According to PBE, Mn2PtFe (space group F-43m) has a magnetic moment of 1.9 μB per atom.

At the r²SCAN level, a two-dimensional crystal of ordered MoS1.5Te0.5 (biaxially strained in plane by -3%) (remark: doubtful) shows an electron effective mass of 0.86 electron masses.

At the rev-vdW-DF2 level, Ge3Si5C5Sn3 (space group P3m1) (+2% uniaxial strain parallel to [1-100]) shows a lattice constant a of 3.418 Å, a lattice constant c of 26.58 Å, a density of 4.846 g/cm³, a mean distance to the nearest neighbour of 2.086 Å, a shortest distance from C to its first shell of neighbours of 1.859 Å and a longest distance from C to its first shell of neighbours of 2.215 Å.

According to PBE, HgMgH3F (space group Amm2) has a calculated band gap of 0.3 eV.

According to SCAN, AlGaAsSb (space group R3m) (+2% uniaxial strain parallel to [0001]) has a calculated band gap of 0.5 eV.

At the r²SCAN level, Mn2Ba2OSe2F2 (space group I4/mmm) (ferromagnetic) shows a magnetic moment of 1.1 μB per atom.

At the SevenNet-l3i5 (machine-learned potential) level, ZrTa3C4 (space group R-3m) shows a formation energy of -0.7 eV per atom.

At the PBE level, TiZr2HfN4 (space group Imm2) (+1.5% biaxial (001) strain at constant perpendicular cell length) shows a mean distance to the nearest neighbour of 2.245 Å, a shortest distance from Ti to its first shell of neighbours of 2.234 Å and a longest distance from Ti to its first shell of neighbours of 2.251 Å.

According to PBE, Hf2BiKO6 (space group Pmm2) (remark: doubtful) has a hole mass (harmonic mean over directions) of 1.732 m_e.

According to SevenNet-0 (machine-learned potential), Li2HfWO6 (space group R3) (-3% uniaxial strain along [0001]) has a volume of 11 Å³ per atom.

At the PBEsol level, VMnAs2Br2 (space group Pm) shows a lattice constant a of 5.763 Å, a lattice constant b of 3.445 Å, a lattice constant c of 6.080 Å, a density of 5.717 g/cm³, a mean distance to the nearest neighbour of 2.438 Å and a β of the conventional cell of 90.40 °.

At the PBE level, Al2BiYO6 (space group P-3m1) shows a calculated band gap of 2.0 eV.

At the SevenNet-l3i5 (machine-learned potential) level, OsSr2NaS6 (space group Fm-3m) shows a lowest optical phonon at the zone centre (negative if imaginary) of -126.3 cm⁻¹.

At the revTPSS level, ordered Sn1.5Si1.5N4 (space group Pm) (remark: doubtful) shows a hole mass (harmonic mean over directions) of 2.075 m_e.

According to HSE06, BaPbZr2O6 (space group I4mm) has a calculated smallest direct gap of 4.961 eV.

At the WC level, CdAg2 (space group I4/mmm) shows a calculated band gap of 0.0 eV.

At the rigid-ion Morse (force field) level, MgZnSn2O6 (space group R3) (+0.75% biaxial strain in the (0001) plane) shows an energy relative to the unstrained cell of 1.356 meV/atom and a mean in-plane stress, positive in tension of 2.534 GPa.

At the HSE06 level, strontium titanate (SrTiO3) (space group P4mm) (+1.6% (001) biaxial strain) shows a calculated band gap of 3.3 eV. Experimentally, unstrained SrTiO3 (perovskite) has a band gap of 3.2 eV (indirect, approximate).

According to PBEsol, PbHgSSe (space group Pmm2) has a volume of 32 Å³ per atom.

At the PBE level, IrLaKO4 (space group I4mm) shows a density of states within about 0.2 eV of the Fermi level of 0.523 states/eV per atom.

At the PET-MAD-S 1.6+D3(BJ) (machine-learned potential) level, mercury telluride (HgTe) (space group P3221) shows a volume of 32 Å³ per atom. In the lab, HgTe (F-43m) shows a volume of 33.85 Å³/atom (diffraction).

According to LDA, Sn4S2SeTe (space group Pm) has a calculated band gap of 0.4 eV.

According to PBEsol, murashkoite (iron monophosphide) (+2% (010) biaxial strain) has a magnetic moment of 0.0 μB per atom.

According to AM05, Zn2Li3SbO6 (space group C2/m) has a calculated band gap of 2.4 eV.

At the PBE level, MoTiN (space group I41md) shows a volume of 12 Å³ per atom.

According to LDA, NiPd (space group R-3m) has a magnetic moment of 0.5 μB per atom.

At the HSE06@PBE level, tetragonal strontium hafnate (space group I4/mcm) (+1.5% (001) biaxial strain) shows a calculated band gap of 5.8 eV. As measured, unstrained SrHfO3 (cubic perovskite, Pm-3m) has a band gap of 6.1 eV.

According to PBEsol, Hf2NiCu (space group Amm2) (+1% biaxial strain in the (001) plane, other dimensions held) has a density of states within about 0.2 eV of the Fermi level of 0.979 states/eV per atom, a mean Fermi velocity of 2.206 10⁵ m/s and an energy relative to the unstrained cell of 2.515 meV/atom.

At the r²SCAN level, TiSn3O8 (space group Immm) shows a formation energy of -2.2 eV per atom.

According to SevenNet-0 (machine-learned potential), NiCoScY (space group Pmc21) (remark: doubtful: it relaxed to a cell whose proportions differ from the given one's by over 8%) has a bulk modulus of 95 GPa.

According to r²SCAN, Hf2CaSrO6 (space group P4/mmm) has a calculated smallest direct gap of 4.631 eV.

At the r²SCAN level, B2 GaNi shows an elastic constant C44 of 99.13 GPa and a Poisson's ratio (Hill average) of 0.373.